First-principles data

Task: estimate the r²SCAN result for NiScPH in P$\bar{6}$m2, #187.
Answer: volume 11 Å³ per atom

Task: estimate the r²SCAN result for lithium metaborate in I$\bar{4}$2d, #122.
Answer: volume 7 Å³ per atom
In experiments on LiBO2 (P21/c), the volume is 9.26 Å³/atom (diffraction).

Q: What does r²SCAN give for Nb$_{2}$CsO$_{5}$F in Cc, #9?
A: The volume is 16 Å³ per atom.

Task: estimate the optB86b-vdW result for Hg$_{2}$BiF$_{5}$ in Amm2, #38.
Answer: volume 17 Å³ per atom

Q: What does r2SCAN+rVV10 give for CdCaSb$_{2}$ in P2$_{1}$/m, #11?
A: The volume is 27 Å³ per atom.

Task: estimate the r²SCAN result for ReNb in Pm$\bar{3}$m, #221.
Answer: volume 16 Å³ per atom

Q: What does r²SCAN give for Be$_{2}$CaN$_{2}$ in I4/mcm, #140?
A: The volume is 10 Å³ per atom.
Measurements on Be2CaN2 (I4/mcm) find a volume of 10.64 Å³/atom (diffraction).

Q: What does r²SCAN give for thallium tetrafluoroaluminate in I4/mcm, #140?
A: The volume is 14 Å³ per atom.
In the lab, it shows a volume of 14.11 Å³/atom (diffraction).

Q: What does r²SCAN give for ZrTl$_{2}$TeO$_{6}$ in Fm$\bar{3}$m, #225?
A: The volume is 14 Å³ per atom.

Q: What does r2SCAN+rVV10 give for Lu5PtTe4 in C2/m?
A: The volume is 27 Å³ per atom.

Task: estimate the r²SCAN result for RbBrF6 in R-3m.
Answer: volume 17 Å³ per atom

Q: What does r2SCAN+rVV10 give for orthorhombic borane-ammonia complex?
A: The volume is 8 Å³ per atom.
When it is measured, the volume is 8.22 Å³/atom (200 K, diffraction).

Task: estimate the r2SCAN+rVV10 result for SnCSb in P$\bar{3}$m1, #164.
Answer: volume 24 Å³ per atom

Task: estimate the r²SCAN result for Na2CaZrO4 in P1.
Answer: volume 13 Å³ per atom

Q: What does r²SCAN give for ThPCl in P4/nmm?
A: The volume is 29 Å³ per atom.

Q: What does r2SCAN+rVV10 give for Ga$_{2}$Nb$_{3}$ in P4/mbm, #127?
A: The volume is 17 Å³ per atom.
In experiments on it, the volume is 16.77 Å³/atom (diffraction).

Task: estimate the r2SCANh result for In$_{4}$As$_{2}$Se$_{3}$ in Imm2, #44.
Answer: volume 30 Å³ per atom

Task: estimate the HSE result for BeZn$_{2}$Se$_{3}$ in Imm2, #44.
Answer: volume 21 Å³ per atom

Task: estimate the r²SCAN result for AgRhH$_{2}$ in R$\bar{3}$m, #166.
Answer: volume 9 Å³ per atom

Q: What does HSE give for bismuth orthoniobate in C2/c, #15?
A: The volume is 13 Å³ per atom.
Measurements on BiNbO4 (P-1) find a volume of 13.55 Å³/atom (diffraction).

Q: What does r2SCAN+rVV10 give for HfLiKS$_{3}$ in Cmcm, #63?
A: The volume is 21 Å³ per atom.

Q: What does r²SCAN give for SnHf$_{2}$P in P6$_{3}$/mmc, #194?
A: The volume is 20 Å³ per atom.

Task: estimate the r2SCAN+rVV10 result for GaIr$_{2}$Lu$_{2}$ in Immm, #71.
Answer: volume 19 Å³ per atom

Task: estimate the r2SCAN+rVV10 result for RbHI$_{2}$ in I4/mcm, #140.
Answer: volume 36 Å³ per atom